Calculations on tetragonal Cs$_{3}$Rb$_{2}$Br$_{2}$I$_{3}$ (I4/mmm, no. 139) (+2.4% uniaxial strain along [001]) with PET-OMAD-S (machine-learned potential) yield a mean atomic volume of 50 Å3/atom.

With DFT (PBE), we obtain for zinc-blende BP (F-43m) an average ε$_{∞}$ of 9.191. In experiments on BP (F-43m), the electronic permittivity is 8.2 (zinc-blende).

Calculations on cubic LiAg$_{2}$Ga (Fm$\bar{3}$m, no. 225) with DFT (PBEsol) yield a crystal density of 7.938 g/cm³, a mean distance to the closest neighbouring atom of 2.708 Å, a unit-cell parameter a of 6.254 Å and an avg. NN distance at the Ga site (8 neighbors) of 2.708 Å.

With WC, we obtain for 24R-silicon carbide a mean atomic volume of 10 Å3/atom. In experiments on SiC (R3m), the volume is 10.37 Å³/atom (24-layer polytype, diffraction).

With PBE+D3(BJ), we obtain for NbWSe2Te2 (P3m1) a heat of formation of -0.5 eV atom⁻¹.

Calculations on monoclinic Fe$_{4}$CoPd (Pm, no. 6) with DFT (PBEsol) yield a crystal density of 9.101 g/cm³, a mean distance to the closest neighbouring atom of 2.418 Å, a unit-cell parameter a of 2.524 Å, a b lattice parameter of 3.860 Å, a lattice constant c of 7.328 Å and a lattice angle β of the conventional cell of 96.54 degrees.

With r2SCAN+D3(BJ), we obtain for tetragonal Na$_{3}$V$_{6}$N$_{11}$ (P4bm, no. 100) (+2.4% biaxial strain in the (100) plane) a m$_{h}$* (harmonic average over directions) of 1.754 m₀.

With Stillinger-Weber (force field), we obtain for 9R-ZnS (R3m) a bulk modulus K of 80 GPa. Measurements on ZnS (phase not stated) find a bulk modulus of 77 GPa.

With DFT (r2SCAN), we obtain for cubic Ba$_{2}$NiSbO$_{6}$ (Fm$\bar{3}$m, no. 225) a magnetic moment of 0.3 μB per atom.

Calculations on monoclinic GeSi$_{2}$N$_{4}$ (Pm, no. 6) (+1% biaxial strain in the (100) plane, other dimensions held) with PET-OMat-S (machine-learned potential) yield a strain energy E$_{s}$ of 3.433 meV per atom and a ⟨σ$_{∥}$⟩ (tension positive) of 4.783 GPa.

With DFT (PBEsol), we obtain for Ga3Sc2AlPN5 (P3) (+4.5% biaxial strain in the (11-20) plane) a mean atomic volume of 14 Å3/atom.

Calculations on trigonal MgBe$_{2}$As$_{2}$ (P$\bar{3}$m1, no. 164) with DFT-LDA yield a mean atomic volume of 15 Å3/atom.

With DFT (r2SCAN), we obtain for trigonal Ti$_{3}$Mo$_{3}$Al$_{2}$C$_{4}$ (P3m1, no. 156) a mean density of states in a window of roughly ±0.4 eV centred on E$_{F}$ of 0.475 states/eV per atom.

With DFT (PBEsol), we obtain for a two-dimensional structure of SnSeTe (on the lattice of MoSeTe) a mean distance to the closest neighbouring atom of 2.811 Å, a thickness d from the bottommost to the topmost atom of 5.441 Å and an avg. NN distance at the Sn site (6 neighbors) of 3.149 Å.

With DFT (r2SCAN), we obtain for InGaBiCl (P3m1) (on the lattice of InGaSbCl) a computed band-gap energy of 0.0 eV.

With DFT (PBEsol), we obtain for cubic HfFeSe (F$\bar{4}$3m, no. 216) (+2.4% uniaxial strain along [111], other dimensions held) a N(E$_{F}$) of 0.128 states/eV per atom, a strain energy E$_{s}$ of 6.589 meV per atom and a uniaxial tensile stress (negative in compression) of 5.579 GPa.

With vdW-DF-C09, we obtain for monoclinic CoNi$_{2}$Cu$_{3}$ (Cm, no. 8) a mean density of states in a window of roughly ±0.2 eV centred on E$_{F}$ of 1.360 states/eV per atom, an electron spin polarization in an energy window around E$_{F}$ of -72.70 % and a highest spin moment of any atom of 1.529 Bohr magnetons.

With LDA+SOC, we obtain for a two-dimensional structure of PtSSe (-2% biaxial strain in its plane) a computed E$_{g}$^dir of 1.469 eV.

With PET-OMAD-S (machine-learned potential), we obtain for monoclinic ZrSi$_{2}$CGe$_{2}$ (Cm, no. 8) a lowest zone-center optical phonon frequency (negative if imaginary) of 86.31 cm-1.

Calculations on trigonal ZrSe$_{2}$ (zirconium diselenide) (P$\bar{3}$m1, no. 164) with DFT-LDA yield a mean atomic volume of 24 Å3/atom.

With DFT (PBEsol), we obtain for In2Ga2AlAs5 (C2) (remark: doubtful: the gap is so narrow that the bands may be inverted) a m$_{h}$* (harmonic average over directions) of 0.059 m₀.

With DFT (PBEsol), we obtain for CsPbI3 (Pm-3m) a crystal density of 4.935 g/cm³, a mean distance to the closest neighbouring atom of 3.377 Å, a unit-cell parameter a of 6.237 Å and an avg. NN distance at the Cs site (12 neighbors) of 4.410 Å. In the lab, CsPbI3 (Pm-3m) shows a = 6.289 Å (cubic perovskite).

Calculations on perovskite-type Rh3ErC with DFT (PBE) yield a mean density of states in a window of roughly ±0.2 eV centred on E$_{F}$ of 3.872 states/eV per atom, an electron spin polarization in an energy window around E$_{F}$ of -91.15 % and a highest spin moment of any atom of 2.639 Bohr magnetons.

With DFT (PBE), we obtain for trigonal AlB$_{2}$N$_{3}$ (P3m1, no. 156) a heat of formation of -1.0 eV atom⁻¹.